ZrSnSe<sub>4</sub> (zirconium tin selenide) (#82) by PBEsol => lattice constant a 5.777 Å, lattice constant c 10.92 Å, density 4.792 g/cm³, mean distance to the nearest neighbour 2.541 Å, mean distance from Se to its 2 nearest neighbours 2.547 Å
W<sub>2</sub>RuAg intermetallic (#123) by r2SCAN => lattice constant a 3.887 Å, lattice constant c 4.058 Å, density 15.62 g/cm³, mean distance to the nearest neighbour 2.748 Å, mean distance from Ru to its 12 nearest neighbours 2.789 Å
FePtCo<sub>2</sub>Mn<sub>8</sub> intermetallic (#6) by PBEsol (remark: doubtful) => lattice constant a 4.328 Å, lattice constant b 5.012 Å, lattice constant c 6.110 Å, density 10.13 g/cm³, mean distance to the nearest neighbour 2.431 Å, β of the conventional cell 90.52 °
Hf2CoNi (Amm2) by r2SCAN => lattice constant a 4.071 Å, lattice constant b 3.184 Å, lattice constant c 9.657 Å, density 12.59 g/cm³, mean distance to the nearest neighbour 2.625 Å, mean distance from Ni to its 9 nearest neighbours 2.649 Å
LiCaCl<sub>3</sub> (lithium calcium chloride) (#161) by HSE06 => lattice constant a 6.694 Å, lattice constant c 18.32 Å, density 2.150 g/cm³, mean distance to the nearest neighbour 2.527 Å, mean distance from Li to its 6 nearest neighbours 2.648 Å
GaTeSiAs, isolated sheet by HSE06+D3 => lattice constant a 3.848 Å, mean distance to the nearest neighbour 2.454 Å, height between the outermost atoms 4.761 Å
Ni<sub>2</sub>CuSn intermetallic (#38) by PBEsol => lattice constant a 4.234 Å, lattice constant b 5.264 Å, lattice constant c 9.200 Å, density 9.706 g/cm³, mean distance to the nearest neighbour 2.541 Å, mean distance from Ni to its 12 nearest neighbours 2.620 Å
rhombohedral CsGeI<sub>3</sub> by PBEsol (remark: doubtful: the k-mesh, or the interpolation on it, may be too coarse) => lattice constant a 8.276 Å, lattice constant c 10.49 Å, density 4.692 g/cm³, mean distance to the nearest neighbour 3.045 Å, mean distance from Ge to its 3 nearest neighbours 2.772 Å; vs experimental value: a = 8.358, c = 10.61 Å (293 K, diffraction)
CrHfN<sub>2</sub> (chromium hafnium nitride) (#141) by PBEsol => lattice constant a 4.361 Å, lattice constant c 8.541 Å, density 10.57 g/cm³, mean distance to the nearest neighbour 2.110 Å, mean distance from N to its 6 nearest neighbours 2.166 Å
PbSnSe2, sheet, two layers, parallel, Pb over Sn by r2SCAN+rVV10 => lattice constant a 4.049 Å, mean distance to the nearest neighbour 2.796 Å, height between the outermost atoms 13.74 Å, spacing of the two layers' centres 8.290 Å
Ca<sub>2</sub>VO<sub>3</sub> (calcium vanadium oxide) (#164) by HSE06 (remark: not the ground state) => lattice constant a 3.303 Å, lattice constant c 7.833 Å, density 4.019 g/cm³, mean distance to the nearest neighbour 2.288 Å, mean distance from Ca to its 6 nearest neighbours 2.363 Å
SrMgO4 (C2) by HSE06 => lattice constant a 6.492 Å, lattice constant b 3.818 Å, lattice constant c 6.645 Å, density 3.966 g/cm³, mean distance to the nearest neighbour 1.748 Å, β of the conventional cell 116.6 °
CdZn<sub>2</sub>Bi<sub>2</sub> intermetallic (#164) by r2SCAN => lattice constant a 4.406 Å, lattice constant c 7.743 Å, density 8.435 g/cm³, mean distance to the nearest neighbour 2.866 Å, mean distance from Bi to its 7 nearest neighbours 2.963 Å
TiPdSi (titanium palladium silicide) (#62) by r2SCAN => lattice constant a 6.338 Å, lattice constant b 3.766 Å, lattice constant c 7.389 Å, density 6.869 g/cm³, mean distance to the nearest neighbour 2.482 Å, mean distance from Si to its 9 nearest neighbours 2.576 Å; vs experimental value: a = 6.324, b = 3.779, c = 7.394 Å (quoted from experiment, on the paper's own axes)
PbZnSe2, sheet by rev-vdW-DF2 => lattice constant a 4.048 Å, mean distance to the nearest neighbour 2.603 Å, height between the outermost atoms 4.893 Å
BeAl2Te4 (I-4) by HSE06 => lattice constant a 5.860 Å, lattice constant c 11.77 Å, density 4.711 g/cm³, mean distance to the nearest neighbour 2.517 Å, mean distance from Al to its 4 nearest neighbours 2.632 Å
V<sub>2</sub>MnAl intermetallic (#131) by r2SCAN => lattice constant a 4.635 Å, lattice constant c 4.705 Å, density 6.041 g/cm³, mean distance to the nearest neighbour 2.394 Å, mean distance from Mn to its 14 nearest neighbours 2.705 Å
MgSc<sub>2</sub>O (magnesium scandium oxide) (#166) by r2SCAN => lattice constant a 3.229 Å, lattice constant c 22.92 Å, density 3.135 g/cm³, mean distance to the nearest neighbour 2.468 Å, mean distance from Mg to its 12 nearest neighbours 3.219 Å
Ag2O3 (Fdd2) by r2SCAN => lattice constant a 10.51 Å, lattice constant b 12.92 Å, lattice constant c 3.681 Å, density 7.012 g/cm³, mean distance to the nearest neighbour 1.984 Å, mean distance from Ag to its 4 nearest neighbours 2.015 Å; vs experimental value: a = 10.49, b = 12.869, c = 3.664 Å (diffraction, on the paper's own axes), density = 7.084 g/cm³
EuFCl (#129) by PBEsol => lattice constant a 4.010 Å, lattice constant c 6.903 Å, density 6.176 g/cm³, mean distance to the nearest neighbour 2.646 Å, mean distance from F to its 4 nearest neighbours 2.471 Å; vs experimental value: a = 4.118 Å (PbFCl type)
BaCuSi<sub>2</sub> (barium copper silicide) (#63) by r2SCAN => lattice constant a 4.606 Å, lattice constant b 17.87 Å, lattice constant c 4.152 Å, density 4.997 g/cm³, mean distance to the nearest neighbour 2.639 Å, mean distance from Ba to its 15 nearest neighbours 3.398 Å
ZrGa2-type TiAl<sub>2</sub> by PBEsol => lattice constant a 3.902 Å, lattice constant b 12.06 Å, lattice constant c 3.970 Å, density 3.622 g/cm³, mean distance to the nearest neighbour 2.711 Å, mean distance from Al to its 12 nearest neighbours 2.802 Å; vs experimental value: a = 3.959, b = 12.094 Å (diffraction, on the paper's own axes); TiAl2 (I41/amd): density = 3.512 g/cm³ (X-ray density)
NbTaAl intermetallic (#194) by r2SCAN => lattice constant a 4.656 Å, lattice constant c 5.454 Å, density 9.757 g/cm³, mean distance to the nearest neighbour 2.701 Å, mean distance from Al to its 11 nearest neighbours 2.873 Å
MgCdY<sub>6</sub>Al<sub>4</sub> intermetallic (#123), (1+1) SL by r2SCAN (remark: doubtful: differences from other cells or methods may come from unequal k-meshes, smearings or other settings) => lattice constant a 3.625 Å, lattice constant c 22.36 Å, mean distance from Mg to its 14 nearest neighbours 3.439 Å, mean distance from Cd to its 14 nearest neighbours 3.413 Å
GeSb<sub>2</sub>Se<sub>4</sub>, isolated sheet, parallel bilayer, Se-on-Se stacking by r2SCAN+rVV10 => lattice constant a 3.968 Å, mean distance to the nearest neighbour 2.763 Å, height between the outermost atoms 24.64 Å, spacing of the two layers' centres 14.17 Å
cubic TiS<sub>2</sub> by r2SCAN => lattice constant a 9.809 Å, density 3.152 g/cm³, mean distance to the nearest neighbour 2.428 Å, mean distance from S to its 3 nearest neighbours 2.428 Å; vs experimental value: TiS2 (P-3m1): density = 3.22 g/cm³ (293 K)
W<sub>2</sub>RhCo intermetallic (#123) by r2SCAN => lattice constant a 2.696 Å, lattice constant c 7.567 Å, density 15.99 g/cm³, mean distance to the nearest neighbour 2.640 Å, mean distance from W to its 12 nearest neighbours 2.690 Å
Zr<sub>6</sub>PtPd intermetallic (#200) by r2SCAN => lattice constant a 5.458 Å, density 8.670 g/cm³, mean distance to the nearest neighbour 2.786 Å, mean distance from Zr to its 14 nearest neighbours 3.171 Å
SrPdAu<sub>4</sub> intermetallic (#187) by r2SCAN => lattice constant a 5.614 Å, lattice constant c 4.559 Å, density 13.11 g/cm³, mean distance to the nearest neighbour 2.865 Å, mean distance from Pd to its 6 nearest neighbours 2.790 Å
FeCoNi<sub>2</sub> intermetallic (#25) by PBEsol => lattice constant a 3.478 Å, lattice constant b 3.491 Å, lattice constant c 6.959 Å, density 9.124 g/cm³, mean distance to the nearest neighbour 2.450 Å, mean distance from Ni to its 12 nearest neighbours 2.464 Å
SnAt<sub>2</sub>, isolated sheet, 2L, θ = 180°, At atop At by r2SCAN+rVV10 => lattice constant a 4.524 Å, mean distance to the nearest neighbour 3.261 Å, height between the outermost atoms 11.94 Å, spacing of the two layers' centres 8.033 Å
Ti<sub>2</sub>Ru<sub>3</sub>Sb<sub>2</sub> (titanium ruthenium antimonide) (#160) by r2SCAN => lattice constant a 4.377 Å, lattice constant c 21.29 Å, density 9.061 g/cm³, mean distance to the nearest neighbour 2.643 Å, mean distance from Sb to its 11 nearest neighbours 2.863 Å